Computed values

AuSb3O6 in P2/m was studied in WC, where its E_form equals -0.9 eV/atom. Ta3PdIr2 in P4/mmm was studied in DFT-PBEsol, where its near-Fermi-level density of states (DOS, window half-width ≈ 0.2 eV) equals 0.726 states/eV per atom, its Hill shear modulus equals 112.5 GPa, its E_VRH equals 296.3 GPa, its elastic stiffness constant C11 equals 467.1 GPa, its elastic stiffness constant C12 equals 140.4 GPa and its elastic stiffness constant C13 equals 189.3 GPa. Within hybrid DFT (HSE06), LuZnPO in R-3m is found to have a lattice parameter along the a axis of 3.845 Å, a c-axis length of 30.00 Å, a crystal density of 7.453 g/cm^3, an average nearest-neighbor distance of 2.281 Å, a smallest first-neighbour distance of oxygen of 2.207 Å and a longest O–neighbour distance in the first coordination sphere of 2.285 Å. Cs4Pb4I3Cl9 in Pm ((100) biaxial strain, ε = +3%) was studied in DFT (r2SCAN), where its computed band gap equals 2.9 eV. Within DFT (r2SCAN), Ca2InAgTe4 in P2/m is found to have an average volume per atom of 30 Å3/atom. YScTl2Se4 in P2/m was studied in B3LYP, where its computed band gap equals 1.8 eV. Pb5SnSe3S3 in P4/mmm was studied in DFT (r2SCAN), where its average volume per atom equals 28 Å3/atom. Within DFT-PBEsol, Hf5CrCo4 in P4/mmm is found to have an E_form of -0.3 eV/atom. Hf4InBi in Cmmm was studied in GAM, where its E_form equals -0.1 eV/atom. SrZnSi2O6 in R-3 was studied in DFT-PBEsol, where its static dielectric constant equals 10. Cr3Si-type Mo3Al (-2% uniaxial strain parallel to [111]) was studied in DFT-PBEsol, where its average volume per atom equals 15 Å3/atom. SnZn3 in Pm-3m was studied in DFT (LDA), where its K_0 equals 77 GPa. Y2GaAlN4 in C2/m (-1% uniaxial strain parallel to [010]) was studied in hybrid DFT (HSE06), where its lattice parameter along the a axis equals 10.39 Å, its b lattice parameter equals 3.204 Å, its c-axis length equals 5.634 Å, its crystal density equals 5.942 g/cm^3, its average nearest-neighbor distance equals 2.209 Å and its smallest first-neighbour distance of nitrogen equals 2.147 Å. Within DFT (r2SCAN), Ag2Ga3Sn in C2/m is found to have an average distance from the Ga site to its 12 nearest neighbors of 3.007 Å. Pt2SbN3 in P21 was studied in DFT-PBEsol, where its average volume per atom equals 15 Å3/atom. W2MoSe6 in P-6m2 (pressurized to 0.5 GPa) was studied in GFN1-xTB (tight binding), where its average volume per atom equals 19 Å3/atom. Within hybrid DFT (HSE06), LaInHgSe3 in Cmcm is found to have a computed E_g (direct) of 1.632 eV. ErPdSb in F-43m was studied in WC, where its near-Fermi-level density of states (DOS, window half-width ≈ 0.2 eV) equals 6.065 states/eV per atom, its Fermi-surface average of v_F equals 0.363 10⁵ m/s, its near-E_F spin polarization equals -95.06 % and its maximum local spin moment equals 2.571 Bohr magnetons. WCu6Al5 in Cmmm was studied in r²SCAN+rVV10+SOC, where its computed band gap equals 0.0 eV. TiNiGe in P-62m ((10-10) biaxial strain, ε = -1.6%) was studied in PET-MAD-S 1.6 (machine-learned potential), where its E_strained − E_unstrained equals 5.745 meV per atom and its average in-plane normal stress (+ tensile, − compressive) equals -4.391 GPa. ScPt2Cd in P4/mmm was studied in vdW-DF-cx, where its computed band gap equals 0.0 eV. Within HSE06+D3, C14H18Cu2Cl4N2 in C2/m (on the lattice of C14H18Au2Cl4N2) is found to have an average nearest-neighbor distance of 1.281 Å and a Cu-site bond distance averaged over the first neighbor shell of 2.088 Å. Within DFT-PBEsol, MgGeZnSe3 in P3m1 (pressurized to 0.5 GPa) is found to have an average volume per atom of 20 Å3/atom. Within DFT (r2SCAN), PbMoF6 in R-3m is found to have an E_form of -2.6 eV/atom. Mn4FePtNi4 in P4mm was studied in OFR2 (remark: doubtful: it includes the strain energy of another functional's geometry), where its E_form equals -0.1 eV/atom. Within DFT (LDA), Fe3C2 in Cmcm is found to have a magnetization M of 0.7 Bohr magnetons per atom. C5H8F4N2O in C2/c was studied in DFT (r2SCAN) (remark: doubtful: it includes the strain energy of another functional's geometry), where its E_form equals -0.3 eV/atom. KZnCoH6 in P312 (at 5 GPa) was studied in DFT-PBEsol, where its lattice parameter along the a axis equals 4.319 Å, its c-axis length equals 5.245 Å, its crystal density equals 3.321 g/cm^3, its average nearest-neighbor distance equals 1.642 Å, its smallest first-neighbour distance of potassium equals 2.334 Å and its longest K–neighbour distance in the first coordination sphere equals 2.334 Å. Within DFT-PBEsol, CsBrF6 in R-3m (+1.5% uniaxial strain along [0001]) (remark: doubtful) is found to have a CBM effective mass of 2.71 m0. Within SevenNet-0 (machine-learned potential), rock-salt ScSe in Fm-3m is found to have an average volume per atom of 21 Å3/atom. Measurements on it find a volume of 20.09 Å³/atom (diffraction). Within DFT-PBEsol, Ba4PBiSe in I4mm is found to have an E_form of -1.0 eV/atom. Ti2FeCu in P4/mmm was studied in HISS, where its near-Fermi-level density of states (DOS, window half-width ≈ 0.2 eV) equals 0.574 states/eV per atom and its Fermi-surface average of v_F equals 2.891 10⁵ m/s.